Calculated properties

triclinic In10Al2AsPSb10 (P1, No. 1) / PBE0 (remark: doubtful: it includes the strain energy of another functional's geometry) / energy of mixing from In5AlPSb5 and In5AlAsSb5 in the Cm structure -0.116 meV/atom
trigonal InAl2 (P-3m1, No. 164), (10-10) surface plane, 8.0 Å thick film / PBEsol / work function 3.8 eV
orthorhombic ordered ZrGe0.5Si0.5O4 (Cmm2, No. 35), neutral vacant zirconium site (Va_Zr) (site 2 of 2), 24-atom supercell / LDA (remark: doubtful: the moment doesn't fit the electron count, so bands are partly filled on this k-mesh) / net spin moment of the cell 3.778 μB / largest spin moment on one atom 0.442 μB
orthorhombic Pt2Si (Pnma, No. 62) / PBEsol / volume 14 Å³/atom; vs observed: Pt2Si (I4/mmm): volume = 15.49 Å³/atom (diffraction)
tetragonal SrPbZrTiO6 (I-4, No. 82), (1 0 0) surface plane, 11.4 Å thick film / revPBE (remark: doubtful: it includes the strain energy of another functional's geometry) / surface energy 0.8 J/m2
trigonal ordered Ge0.75Si0.25 (P3m1, No. 156), neutral germanium-on-silicon antisite defect (Ge_Si) (site 1 of 3), 36-atom supercell / PBE / mean outward shift of the defect site's first shell of neighbours 0.046 Å / largest shift of a host atom 0.049 Å
orthorhombic MnTe (Cmc21, No. 36), neutral interstitial nitrogen atom (N_i), supercell size: 32 atoms, chemical potential limit: Mn-rich / LDA (remark: doubtful: it includes the strain energy of another functional's geometry) / formation energy -0.2 eV
hexagonal diamond Sn / PET-OMat-S (machine-learned potential) / volume 37 Å³/atom; vs observed: Sn (I41/amd): volume = 27.05 Å³/atom (diffraction)
NbMo2, (10-10) film, about 12 Å thick ({211} on the underlying cubic axes), with Re for the outermost Mo / PBEsol (remark: doubtful) / density of states within about 0.2 eV of the Fermi level 0.788 states/eV per atom
hexagonal Mg2PtSi (P63/mmc, No. 194), (10-10) surface plane, 11.0 Å thick film / LDA / work function 3.9 eV
3C-GaP / SCAN / volume 21 Å³/atom; vs observed: volume = 20.24 Å³/atom (diffraction)
trigonal CdZn2SeTe2 (P3m1, No. 156), (11-20) surface plane, 8.5 Å thick film / HSE06 / calculated band gap 2.5 eV
C40 TaGe2 / PBEsol / volume 16 Å³/atom; vs observed: volume = 15.79 Å³/atom (diffraction)
tetragonal HfSnGe2O8 (I-4, No. 82), aluminum incorporated on the germanium sublattice (Al_Ge) (site 1 of 2), 1 out of 8 / MACE-MPA-0 (machine-learned potential) / substitution energy -2.2 eV
cubic ZrO2 / RPBE / calculated band gap 3.4 eV; vs observed: band gap = 5.8 eV (cubic fluorite, indirect)
tetragonal TiCuAl4 (P4/nmm, No. 129), (1 0 0) surface plane, 6.1 Å thick film / PBE / surface energy 1.1 J/m2